Calculated properties

| compound | symmetry | case | functional | remark | result | experiment |
|---|---|---|---|---|---|---|
| Mg4ZnS2Se3 | Imm2, no. 44 | -0.75% (001) biaxial strain | HSE06 hybrid DFT | - | computed lowest direct bandgap 3.607 eV | - |
| Ca2AuAs | Fm-3m | - | DFT-LDA | - | heat of formation -1.0 eV atom⁻¹ | - |
| anti-CdI2-type Ti2O | P-3m1 | -2% uniaxial strain along [1-100] | HISS | without LO-TO splitting | ω_max(Γ) 520 1/cm | - |
| Ba2SrHf2O7 | I4/mmm | - | WC | - | electron band mass 0.48 mₑ | - |
| CdI2-type hafnium diselenide | - | -1.5% strain along [11-20], no Poisson relaxation | HSE06+D3(BJ) | - | computed lowest direct bandgap 2.085 eV | unstrained HfSe2 (1T, P-3m1): smallest direct gap = 2.02 eV (reflectivity) |
| MgY2Te4 | R-3m, no. 166 | - | r²SCAN+D3(BJ) | - | volume 32 Å³ per atom | - |
| WPt2Ni | I-4m2, no. 119 | - | DFT (PBEsol) | - | stiffness matrix element C13 236.6 GPa; stiffness matrix element C33 418.4 GPa; stiffness matrix element C44 153.2 GPa; directionally averaged bare plasma frequency 4.732 eV; ab-plane unscreened plasma frequency 5.348 eV; Drude ħω_p (c-axis component) 3.159 eV | - |
| TaNb5S6 | P-31m, no. 162 | +3% (0001) biaxial strain | HSE06 hybrid DFT | - | N(E) within ~0.4 eV of EF 0.509 states/eV per atom; avg. in-plane stress (+ = tension) 9.099 GPa | - |